DFT results

CaTa₂O₆ in P4/mmm, tetragonal | PBEsol | atomic volume 13.4 Å3/atom; vs experimental value: CaTa2O6 (Pnma): volume = 12.41 Å³/atom (diffraction)
hexagonal GaN, -2.4% axial strain in the [11̄00] direction | PET-OMat-S (machine-learned potential) | atomic volume 11.6 Å3/atom; vs experimental value: unstrained GaN (P63mc): volume = 11.52 Å³/atom (diffraction)
W₂AlNi in Pmm2, orthorhombic | r2SCAN | atomic volume 14.3 Å3/atom
Pt₂Rh in I4/mmm, tetragonal | r2SCAN | atomic volume 14.8 Å3/atom
Cu₂La₂Sb₂N in I4/mmm, tetragonal | PBEsol | atomic volume 21.6 Å3/atom
LiFeBr₄ in Cmmm, orthorhombic | PBE0 | atomic volume 27.6 Å3/atom
SnZnS₂ in R3m, rhombohedral, at 1 gigapascals | rVV10 | atomic volume 24.8 Å3/atom
B₃As₂Sb in Imm2, orthorhombic, +1.2% (010) biaxial strain | PET-OMat-S (machine-learned potential) | atomic volume 15.7 Å3/atom
TiSiO₄ in Cmmm, orthorhombic, at 20 gigapascals | r2SCAN | atomic volume 8.5 Å3/atom
SnGe₇ in Pmm2, orthorhombic | optB88-vdW | atomic volume 26.0 Å3/atom
NSe₂O in P1̄, triclinic, at 1 gigapascals | HSE06+D3(BJ) | atomic volume 17.9 Å3/atom
V₃Fe in Pm3̄n, cubic, -1.5% (001) biaxial strain | TM | atomic volume 12.1 Å3/atom